First-principles data

Formula, Symmetry, Case, experiment, Method, Result
MnNbAs2, "P-3m1, no. 164", -, -, LDA, electronic DOS in a window of about ±0.2 eV centered on the Fermi energy 0.628 states/eV per atom; mean magnitude of the group velocity on the Fermi surface 2.907 10⁵ m/s; spin polarization near the Fermi level -17.82 %; largest single-site spin moment (m_max) 2.055 Bohr magnetons
Nb4C3Hf, "P63/mmc, no. 194", -, -, PBEsol, formation enthalpy -0.5 eV atom⁻¹
AuFeO3, Cm, -, -, PBE+U, average volume per atom 14 Å^3/atom
GeSi7, P-4m2, "-3% biaxial strain in the (001) plane, other dimensions held", -, Tersoff (force field), strain-induced change in total energy 25.98 meV atom⁻¹; average in-plane stress (tensile positive) -7.268 GPa
LiRhO2, "R-3m, no. 166", keeping the LiCoO2 lattice, -, PBEsol, average distance from each atom to its closest neighbor 1.987 Å; average of the 6 shortest interatomic distances from the Rh site 2.001 Å
GeSi2N4, "Pm, no. 6", under 3 GPa, -, LDA, CBM effective mass 0.54 mₑ
TiGeO4, "Pnc2, no. 30", keeping the SnGeO4 lattice, -, r2SCAN, average distance from each atom to its closest neighbor 1.921 Å; average of the 6 shortest interatomic distances from the Ti site 2.018 Å
CdHgSSe, R3m, -4.5% biaxial strain in the (0001) plane, -, HSE06, calculated minimum direct band gap 0.716 eV
Ba2HfZrO6, "Fm-3m, no. 225", -, -, PBEsol, calculated minimum direct band gap 3.236 eV
BaCaHfZrO6, "F-43m, no. 216", -, -, HSE06@PBE, calculated energy gap 5.3 eV
Co3Ni2Si10, "C2/m, no. 12", +1.5% [010] uniaxial strain, -, MACE-MPA-0 (machine-learned potential), strain-induced change in total energy 1.720 meV atom⁻¹; longitudinal stress in uniaxial tension (+) or compression (−) 2.829 GPa
face-centered cubic cobalt metal, -, -, "volume 11.13 Å³/atom (291 K, diffraction)", LDA, average volume per atom 10 Å^3/atom